When CoGeMnZr (F-43m, cubic) is calculated with B3PW91, the volume is 13.5 Å³ per atom.
We ran PET-MAD-S 1.6+D3(BJ) (machine-learned potential) on GeSiCSn (Cc) (at 2.5 GPa) and found that its volume is 17.2 Å³ per atom.
When Sc3Si2 (P4/mbm, tetragonal) is calculated with LDA, the volume is 18.2 Å³ per atom.
We ran non-SCC DFTB (tight binding) on moganite (SiO2) (C2/c) (+0.5% biaxial strain in the (010) plane) and found that its volume is 12.7 Å³ per atom. Measurements on unstrained SiO2 (C2/c) find a volume of 12.67 Å³/atom (298 K, diffraction).
We ran r²SCAN on In2Te (R-3m) (at 4 GPa) and found that its volume is 27.9 Å³ per atom.
When NiAs-type SeTi (+1% biaxial strain in the (11-20) plane) is calculated with PET-MAD-S 1.6 (machine-learned potential), the volume is 17.5 Å³ per atom. When unstrained SeTi (P63/mmc) is measured, the volume is 17.06 Å³/atom (diffraction).
We ran SCAN+rVV10 on MgCd2STe2 (Cm) and found that its volume is 30.4 Å³ per atom.
When CGe3Pb3Sn (P3m1, trigonal) is calculated with r²SCAN, the volume is 27.5 Å³ per atom.
When C4Cs2KPt2Rb (Cm, monoclinic) (-1% biaxial strain in the (010) plane) is calculated with GGA-PBEsol, the volume is 26.2 Å³ per atom.
When GeMgO6Sc2 (R3, rhombohedral) is calculated with GGA-PBEsol, the volume is 10.6 Å³ per atom.
When Ba2O6SrW (R-3, rhombohedral) is calculated with LDA, the volume is 15.2 Å³ per atom.
We ran HSE06+D3(BJ) on Al4STe3 (Cm, monoclinic) and found that its volume is 27.4 Å³ per atom.
When A15 Fe (Pm-3n, cubic) (-1.2% biaxial strain in the (001) plane) is calculated with GGA-PBEsol, the volume is 10.7 Å³ per atom. In experiments on unstrained Fe (Im-3m), the volume is 11.78 Å³/atom (298 K, diffraction).
We ran r²SCAN on half-Heusler TiIrSb (F-43m) and found that its volume is 19.3 Å³ per atom.
When Ag3Bi6Ni2Pt (R-3, rhombohedral) (+0.5% biaxial strain in the (0001) plane) is calculated with GGA-PBEsol, the volume is 22.7 Å³ per atom.
When AlBP2 (Pmc21) is calculated with r²SCAN, the volume is 15.8 Å³ per atom.